DFT results

According to r²SCAN+U fit to orders, Monte Carlo, MnF3 (P6/m) has a Curie temperature by the fit to orders of 171 K.
At the r²SCAN+rVV10 level, Sc2CF2 (P-3m1) shows a shear modulus of 64 GPa and a Young's modulus of 154 GPa.
According to r²SCAN, Co₂NiPt (P4₂/mmc, no. 131) has an energy above competing phases of 9 meV/atom and a states at Fermi level of 0.70 per eV per atom.
According to r²SCAN, GdFeNi₄ (P6̄m2, no. 187) has a largest atomic moment of 7.14 μB, a magnetisation of 0.38 T, a size of the spin polarisation at Fermi level of 56 % and a lead of parallel spins over the best other order of -25 meV per magnetic atom. Measurements on GdFeNi4 (P6/mmm) find a saturation moment per atom of 0.542 μB.
According to r²SCAN+U, with Eu²⁺ and U = 5 eV, EuCO3 (R32) has a position of the lowest empty 4f level by r2SCAN+U of 12.8 eV and a position of the highest filled 4f level by r2SCAN+U of 2.2 eV.
At the r²SCAN level, NaSbF6 (Fm-3m) shows a density of 2.99 g/cm³ and a cohesive energy of 3.84 eV/atom.
According to GGA-PBE, TlAlS₂ (C2/c, no. 15) has a volume of 29 Å³ per atom.
At the r²SCAN level, MnCoP (P-62m) shows a density of 7.09 g/cm³, a cohesive energy of 4.39 eV/atom and a states at Fermi level of 0.361 per eV per atom.
According to r²SCAN, Be₂SiO₄ (I4̄, no. 82) has a theoretical band gap of 6.9 eV. As measured, Be2SiO4 (R-3) has a band gap of 8.5 eV (single crystal, 300 K, estimate from VUV reflection and luminescence excitation spectra).
At the a learned potential, quasi-harmonic to first order, on a structure that the potential relaxed and DFT didn't level, BiPd₂O₄ (I4₁/a, no. 88) shows a thermal expansion along c at 300 K by a learned potential of 8.6 10⁻⁶/K.
At the HSE level, NaNbO3 (R3c) shows a theoretical band gap of 4.3 eV. In experiments on NaNbO3 (Pbcm), the band gap is 3.4 eV (approximate typical value).
According to r²SCAN, Hf₃Ir₃Ge₂Sb (P6̄2m, no. 189) has a density of 14.71 g/cm³, a cohesive energy of 6.41 eV/atom and a states at Fermi level of 0.432 per eV per atom.
According to HSE, Cs₃Cd₂F₇ (P2₁/m, no. 11) has a theoretical least direct gap of 6.32 eV.
At the r²SCAN+U level, NiAlF₆ (P1̄, no. 2) shows a formation energy of -2.8 eV per atom.
According to r²SCAN, KMnGaAs₂ (I4̄m2, no. 119) has a density of 4.37 g/cm³, an energy above competing phases of 17 meV/atom and a cohesive energy of 3.11 eV/atom.
At the HSE06+D3 level, AlOF (P2₁/c, no. 14) shows a theoretical least direct gap of 7.29 eV.
According to r²SCAN, LiMn₄AsS₃ (P3m1, no. 156) has a theoretical least direct gap of 1.48 eV.
At the r²SCAN+rVV10 level, Rb₂O (P4₂/mnm, no. 136) shows a theoretical least direct gap of 0.57 eV.
At the r²SCAN+rVV10 level, D03 PrMg₃ shows a density of 3.50 g/cm³, an energy above competing phases of -35 meV/atom and a states at Fermi level of 0.48 per eV per atom. In the lab, it shows a density of 3.485 g/cm³ (Fe3Al type, single crystal).
At the HSE level, Ag2Sn2Te3 (R-3m) shows a theoretical least direct gap of 0.81 eV.
At the r²SCAN level, CsPbO(CO3) (Cm) shows a net magnetic moment of 0.0 μB per atom.
According to r²SCANh, Ba₂CrRuO₆ (Fm3̄m, no. 225) has a band gap by r2SCANh of 1.98 eV and an excess of the least direct gap over the band gap by r2SCANh of 0.04 eV.
According to r²SCAN, Ba₅PdPb₄ (P1̄, no. 2) has a volume of 40 Å³ per atom.
At the r²SCAN+rVV10 level, Sr₂Cu₃O₅ (Cmmm, no. 65) shows a formation energy of -1.7 eV per atom.